Computed values

SrIn2As2 in P63/mmc / r2SCAN / lattice constant a 4.251 Å / lattice constant c 18.219 Å [measured: a = 4.222, c = 18.11 Å (hexagonal EuIn2P2 type, single crystal, 200 K, single-crystal X-ray diffraction)]
Cd2SrSb2 in No. 164 / vdW-DF2 / lattice constant a 4.946 Å / lattice constant c 8.111 Å [measured: a = 4.709, c = 7.822 Å (diffraction)]
AlSc2 in No. 194 / HSE06 / lattice constant a 4.883 Å / lattice constant c 6.190 Å [measured: a = 4.888, c = 6.166 Å (Ni2In type, powder, X-ray diffraction)]
Ag2NbS8P2 in No. 62 / r2SCAN+rVV10 / lattice constant a 12.211 Å / lattice constant b 26.507 Å / lattice constant c 6.747 Å [measured: a = 12.219, b = 26.372, c = 6.752 Å (diffraction, on the paper's own axes)]
B20 manganese silicide in No. 198 / r2SCAN / lattice constant a 4.556 Å [measured: a = 4.557 Å (cubic)]
Cs in Fm-3m / revTPSS / lattice constant a 7.833 Å
rutile-type chromium(IV) oxide / PBE / lattice constant a 4.445 Å / lattice constant c 2.922 Å [measured: a = 4.421 Å (rutile)]
tetragonal potassium azide in No. 140 / HSE06+D3 / lattice constant a 6.056 Å / lattice constant c 6.959 Å [measured: a = 6.091, c = 7.056 Å (body-centred tetragonal)]
Pd2EuSi2 in No. 139 / revPBE / lattice constant a 4.270 Å / lattice constant c 10.055 Å [measured: a = 4.242, c = 9.88 Å (295 K, synchrotron powder X-ray diffraction)]
Al2Mg3Si3O12 in No. 230 / r2SCAN+rVV10 / lattice constant a 11.423 Å [measured: a = 11.459 Å (298 K, X-ray powder diffraction at 25 °C)]
cobalt triphosphide skutterudite / r2SCANh / lattice constant a 7.667 Å [measured: a = 7.707 Å]
NaTl-type lithium aluminide / MS2 / lattice constant a 6.314 Å [measured: a = 6.37 Å (δ, cubic)]